Calculated properties

* TaNbInC (space group P-3m1): DFT (LDA) density of states within about 0.2 eV of the Fermi level 0.418 states/eV per atom
* Ta₃W₂ (space group R-3m): DFT-PBEsol volume 16.8 Å³ per atom
* In₅GaP₆ (space group P3m1): PET-MAD-S 1.6 (machine-learned potential) bulk modulus 67 GPa
* Sc₂MoAl₃ (space group R-3m): DFT-r2SCAN density of states within about 0.4 eV of the Fermi level 0.671 states/eV per atom
* TiSTe (space group P-6m2), at p = 4.5 GPa: r2SCAN+D3(BJ) net magnetic moment 0.03 μB per atom
* Zn4SSe2Te (space group Pmm2): r2SCAN+rVV10 (remark: doubtful: it includes the strain energy of another functional's geometry) formation energy -0.77 eV per atom
* Au₂InSn (space group Pm): DFT-r2SCAN density of states within about 0.2 eV of the Fermi level 0.315 states/eV per atom, mean Fermi velocity 10.91 10⁵ m/s, Drude plasma energy (mean over directions) 7.633 eV, resistivity times mean free path, ρλ (mean over directions) 10.68 10⁻¹⁶ Ω m²
* YNbO₄ (space group P2/c): DFT-r2SCAN lattice constant a 5.107 Å, lattice constant b 5.431 Å, lattice constant c 5.312 Å, density 5.568 g/cm³, mean distance to the nearest neighbour 1.968 Å, β of the conventional cell 95.71 ° [expt.: YNbO4 (β-fergusonite, C2/c): density 5.57 g/cm³ (calculated from cell)]
* CoIn₂Cu (space group P4/mmm): optPBE-vdW (remark: not the ground state) theoretical band gap 0.00 eV
* LuCu₄In (space group F-43m), (001)-plane biaxial strain: +2.4%: r2SCAN+SOC volume 15.3 Å³ per atom
* MnFeIr₆Al₄ (space group C2/m): r2SCAN+rVV10 density of states within about 0.4 eV of the Fermi level 0.188 states/eV per atom, spin polarisation near the Fermi level 44.56 %, largest spin moment on one atom 3.891 μB
* RbAuSeO₂ (space group C2/c): DFT-PBEsol mean electron effective mass 0.62 electron masses
* ScHf₂N (space group Cmmm): r2SCAN+SOC volume 17.7 Å³ per atom
* BaSiF6 (space group Fm-3m): DFT-r2SCAN mean electron effective mass 0.63 electron masses
* BeZn₃S₄ (space group R3m), +2.4% [1-100] uniaxial strain: DFT-PBEsol (remark: without LO-TO splitting) highest zone-center phonon frequency 591 cm⁻¹
* InAl₄P₅ (space group R3m), (0001)-plane biaxial strain: +1%: DFT-PBEsol (remark: without LO-TO splitting) highest zone-center phonon frequency 460 cm⁻¹
* Li6S2Se (space group I4/mmm), +0.75% biaxial strain in the (001) plane: DFT-HSE06 theoretical band gap 4.12 eV
* ScIrCoGa (space group F-43m): MACE-MPA-0 (machine-learned potential) shear modulus (Hill average) 75.70 GPa, Young's modulus (Hill average) 198.4 GPa, elastic constant C11 250.0 GPa, elastic constant C12 136.5 GPa, elastic constant C44 91.83 GPa, Poisson's ratio (Hill average) 0.310
* CaGa2Al2 (space group P4/nmm): DFT (LDA) volume 19.4 Å³ per atom [expt.: CaGa2Al2 (I4/mmm): volume 20.16 Å³/atom (diffraction)]
* LaNi₂Si₂ (space group I4/mmm): DFT-PBEsol density of states within about 0.2 eV of the Fermi level 0.797 states/eV per atom, shear modulus (Hill average) 63.69 GPa, Young's modulus (Hill average) 164.5 GPa, elastic constant C11 229.0 GPa, elastic constant C12 79.00 GPa, elastic constant C13 97.90 GPa
* HfRhCuSi2 (space group I-4m2): MACE-MPA-0 (machine-learned potential) lowest optical phonon at the zone centre (negative if imaginary) 87.33 cm⁻¹
* KMg₂Cd₂As₃ (space group R-3m): DFT-HSE06 formation energy -0.57 eV per atom
* GeSb₂Se₂Te₂ (space group R-3m), (10-10)-plane biaxial strain: -2%: DFT-r2SCAN strain normal to the (10-10) plane 2.014 %
* CsLaS₂ (space group R-3m): DFT-r2SCAN volume 32.9 Å³ per atom